Computed values

crystal & space group & method & formation energy [eV per atom] & expt. \\
\hline
barium metaplumbate & Imma, No. 74 & GGA-PBE & -1.7 & - \\
Cs$_2$I$_6$InSb & Fm$\bar{3}$m, No. 225 & r²SCAN & -1.0 & - \\
Ba$_2$ClCuO$_2$ & R3m, No. 160 & r2SCAN+rVV10 & -2.4 & - \\
sodium lithium oxide (Na$_5$LiO$_3$) & C2/m, No. 12 & GGA-PBE & -1.3 & - \\
nickel chromium oxide (NiCrO$_3$) & R32, No. 155 & r2SCAN+rVV10 & -1.8 & - \\
GdTa2B6 & P6/mmm & GGA-PBE & -0.6 & - \\
niobium iron beryllium boride (Nb$_3$Fe$_3$Be$_2$B) & P$\bar{6}$2m, No. 189 & r²SCAN & -0.2 & - \\
ThPO3F3 & Pc & r²SCAN & -3.5 & - \\
A15 IrTi$_3$ & Pm$\bar{3}$n, No. 223 & r²SCAN & -0.6 & - \\
Ca5Ti2N6 & Cm & r²SCAN & -1.4 & - \\
NbTc2Ga & Fm-3m & r²SCAN & -0.3 & - \\
rhenium trioxide & P6/mmm, No. 191 & GGA-PBE & -1.6 & ReO3 (Pm-3m): formation enthalpy -605 kJ/mol \\
scandium chromium nitride (Sc$_3$CrN$_4$) & Pm$\bar{3}$m, No. 221 & GGA-PBE & -1.5 & - \\
uranium arsenide & R$\bar{3}$m, No. 166 & r²SCAN & -1.2 & UAs (Fm-3m): formation enthalpy -234.3 kJ/mol, or -1.214 eV/atom (298.15 K, National Bureau of Standards selected thermochemical value) \\
MgBeO2 & I-42d & PBE0 & -2.7 & - \\
Li3ZnAlS4 & Pna21 & r2SCANh & -1.4 & - \\
K2NiPdCl6 & Fm-3m & r2SCAN+U+rVV10 & -1.4 & - \\
lithium nickel aluminum oxide (Li$_3$Ni$_4$Al$_3$O$_{10}$) & Pm, No. 6 & r2SCAN+U & -2.3 & - \\
cesium scandium bromide (Cs$_3$ScBr$_6$) & R$\bar{3}$, No. 148 & rev-vdW-DF2 & -1.8 & - \\
tantalum cobalt boride (Ta$_3$CoB$_6$) & Amm2, No. 38 & GGA-PBE & -0.6 & - \\
RbNaTa2O6 & R3m & r²SCAN & -2.8 & - \\
Ba$_2$Pd$_{15}$Ag$_2$ intermetallic & R$\bar{3}$m, No. 166 & r²SCAN & -0.2 & - \\
ordered NaI$_{0.75}$Br$_{0.25}$ & Cmcm, No. 63 & GGA-PBE & -1.3 & - \\
TlCrI3 & C2/c & r²SCAN & -0.6 & - \\